DFT results

Compound & Space group & Case & Method & Remark & Result & expt. \\
\hline
rhombohedral AgLuF$_4$ & R-3m & - & SevenNet-0 (machine-learned potential) & - & elastic stiffness coefficient c$_{44}$ 11.09 GPa & - \\
cubic Fe (iron) & Fm-3m & - & TPSS & doubtful & elastic stiffness coefficient c$_{44}$ 272.7 GPa; ν$_H$ 0.249; polycrystalline longitudinal sound velocity 7.825 km s⁻¹; shear sound speed (polycrystalline) 4.524 km s⁻¹; elastic Debye temperature θ$_D$ 694.4 K & Fe (Im-3m): Poisson's ratio = 0.293 (293 K), longitudinal speed of sound = 5960 m/s, or 5.96 km/s (298 K, Armco iron), transverse speed of sound = 3.26 km/s (polycrystal); Fe (α (bcc), Im-3m): Debye temperature = 470 K (ferromagnetic) \\
YGaN2 & P4/mmm & on the lattice of YInN2 & PET-OMat-S (machine-learned potential) & - & elastic stiffness coefficient c$_{44}$ 95.74 GPa & - \\
tetragonal VLaO$_2$S & P4/mmm & - & PET-OMat-S (machine-learned potential) & - & elastic stiffness coefficient c$_{44}$ 23.67 GPa; ν$_H$ 0.310; polycrystalline longitudinal sound velocity 6.004 km s⁻¹; shear sound speed (polycrystalline) 3.148 km s⁻¹; elastic Debye temperature θ$_D$ 420.8 K & - \\
rhombohedral PbCdP$_2$ & R3m & - & PET-MAD-S 1.6 (machine-learned potential) & - & elastic stiffness coefficient c$_{44}$ 19.00 GPa; ν$_H$ 0.325; polycrystalline longitudinal sound velocity 3.753 km s⁻¹; shear sound speed (polycrystalline) 1.913 km s⁻¹; elastic Debye temperature θ$_D$ 212.3 K & - \\
tetragonal V$_3$HfN$_4$ & P4/mmm & - & GFN1-xTB (tight binding) & - & elastic stiffness coefficient c$_{44}$ 76.87 GPa; ν$_H$ 0.316; polycrystalline longitudinal sound velocity 5.907 km s⁻¹; shear sound speed (polycrystalline) 3.065 km s⁻¹; elastic Debye temperature θ$_D$ 496.3 K & - \\
rhombohedral Pb$_3$Ge$_2$Te$_5$ & R-3m & - & PET-OMat-S (machine-learned potential) & - & elastic stiffness coefficient c$_{44}$ 37.78 GPa & - \\
rhombohedral In$_2$BAl$_2$As$_5$ & R3m & - & PET-MAD-S 1.6 (machine-learned potential) & - & elastic stiffness coefficient c$_{44}$ 32.66 GPa & - \\
hexagonal Hf$_2$N$_2$S & P6$_3$/mmc & - & SevenNet-l3i5 (machine-learned potential) & - & elastic stiffness coefficient c$_{44}$ 62.06 GPa; ν$_H$ 0.332; polycrystalline longitudinal sound velocity 5.075 km s⁻¹; shear sound speed (polycrystalline) 2.543 km s⁻¹; elastic Debye temperature θ$_D$ 349.7 K & - \\
tetragonal Tl$_2$Te$_5$ & I4/m & - & PET-OMat-S (machine-learned potential) & - & elastic stiffness coefficient c$_{44}$ 9.23 GPa; ν$_H$ 0.249; polycrystalline longitudinal sound velocity 2.181 km s⁻¹; shear sound speed (polycrystalline) 1.261 km s⁻¹; elastic Debye temperature θ$_D$ 124.5 K & - \\
hexagonal Ni$_6$GeSi$_2$ & P-62m & - & SevenNet-0 (machine-learned potential) & - & elastic stiffness coefficient c$_{44}$ 68.29 GPa; ν$_H$ 0.391; polycrystalline longitudinal sound velocity 5.584 km s⁻¹; shear sound speed (polycrystalline) 2.359 km s⁻¹; elastic Debye temperature θ$_D$ 351.8 K & - \\
tetragonal Hg$_5$Se$_4$Te & I-4m2 & - & PET-OMat-S+D3(BJ) (machine-learned potential) & - & elastic stiffness coefficient c$_{44}$ 19.63 GPa; ν$_H$ 0.368; polycrystalline longitudinal sound velocity 2.848 km s⁻¹; shear sound speed (polycrystalline) 1.303 km s⁻¹; elastic Debye temperature θ$_D$ 139.8 K & - \\